{"compound": "NbZrN2", "space_group": "P4/mmm", "method": "GGA-PBEsol", "V/N [Å³/atom]": 11.1}
{"compound": "orthorhombic NaOH", "measured": "NaOH (P21/m): volume = 10.98 Å³/atom (diffraction)", "method": "PET-OMat-S (machine-learned potential)", "V/N [Å³/atom]": 11.3}
{"compound": "ScTa", "space_group": "P4/mmm, #123", "method": "MACE-MPA-0 (machine-learned potential)", "V/N [Å³/atom]": 20.2}
{"compound": "SnSTe", "space_group": "P6_3mc, #186", "method": "PBE+D3(BJ)", "V/N [Å³/atom]": 25.7}
{"compound": "ordered Cd0.5Zn0.5Te", "space_group": "R3m, #160", "method": "GGA-PBEsol", "V/N [Å³/atom]": 31.1}
{"compound": "Pt2ZnCoO4", "space_group": "P2/m", "method": "MACE-MPA-0 (machine-learned potential)", "V/N [Å³/atom]": 11.2}
{"compound": "Zr3Ni3Sb4", "space_group": "I-43d", "system": "at 2.5 GPa", "measured": "Zr3Ni3Sb4 (I-43d) at ambient pressure: volume = 18.60 Å³/atom (295 K, diffraction)", "method": "r2SCAN meta-GGA", "V/N [Å³/atom]": 18.4}
{"compound": "GeSi2", "space_group": "P-3m1, #164", "system": "(0001) in-plane biaxial strain of +1%", "method": "r2SCAN meta-GGA", "V/N [Å³/atom]": 21.4}
{"compound": "Ba2CoNiTe4", "space_group": "P4mm, #99", "method": "SevenNet-l3i5 (machine-learned potential)", "V/N [Å³/atom]": 29.5}
{"compound": "CuZnO2", "space_group": "P3m1, #156", "method": "GGA-PBE", "V/N [Å³/atom]": 12.1}
{"compound": "EuTiO3", "space_group": "I4/mcm", "system": "-1.2% biaxial strain in the (001) plane", "measured": "unstrained EuTiO3 (Pm-3m): volume = 11.91 Å³/atom (diffraction)", "method": "DFT-LDA", "V/N [Å³/atom]": 11.0}
{"compound": "Cu2HgSiTe4", "space_group": "Aem2, #39", "method": "GGA-PBEsol", "V/N [Å³/atom]": 27.4}
{"compound": "Ge2Bi2Se2Te3", "space_group": "Cm, #8", "method": "GGA-PBEsol", "V/N [Å³/atom]": 29.4}
{"compound": "BiPbP12", "space_group": "P-1, #2", "method": "GGA-PBEsol", "V/N [Å³/atom]": 18.3}
{"compound": "ordered In0.5Ga0.5P0.5Sb0.5", "space_group": "Pm, #6", "method": "PET-OMAD-S (machine-learned potential)", "V/N [Å³/atom]": 26.7}
{"compound": "zinc-blende InAs", "space_group": "F-43m", "system": "at 4 GPa", "measured": "InAs (F-43m) at ambient pressure: volume = 27.79 Å³/atom (diffraction)", "method": "GGA-PBE", "V/N [Å³/atom]": 27.5}
{"compound": "ordered Sn0.5Ge0.5Se2", "space_group": "P2/m, #10", "system": "(100) in-plane biaxial strain of +3%", "method": "DFT-LDA", "V/N [Å³/atom]": 22.6}
{"compound": "HfAgTeSe", "space_group": "R3m, #160", "system": "under 8 GPa pressure", "method": "GGA-PBEsol", "V/N [Å³/atom]": 20.6}
{"compound": "HfZr2O6", "space_group": "C2", "method": "revPBE", "V/N [Å³/atom]": 25.5}
{"compound": "ScGaO3", "space_group": "Pnma, #62", "system": "uniaxial strain ∥ [001]: +1.5%", "method": "PET-MAD-S 1.6 (machine-learned potential)", "V/N [Å³/atom]": 10.1}
{"compound": "Pt2Si", "space_group": "P6_3/mmc, #194", "system": "under 20 GPa pressure", "measured": "Pt2Si (I4/mmm) at ambient pressure: volume = 15.49 Å³/atom (diffraction)", "method": "DFT-LDA", "V/N [Å³/atom]": 13.2}
{"compound": "PdAuAgBi", "space_group": "R-3m, #166", "system": "under 10 GPa pressure", "method": "PET-MAD-S 1.6 (machine-learned potential)", "V/N [Å³/atom]": 17.9}
{"compound": "Bi2Te3", "space_group": "R-3m", "system": "-1% biaxial strain in the (0001) plane", "measured": "unstrained Bi2Te3 (R-3m): volume = 33.95 Å³/atom (diffraction)", "method": "PBE+D3(BJ)", "V/N [Å³/atom]": 33.3}
{"compound": "LaGdO2S", "space_group": "P3m1, #156", "system": "uniaxial strain ∥ [11-20]: +1.5%", "method": "MACE-MPA-0 (machine-learned potential)", "V/N [Å³/atom]": 18.7}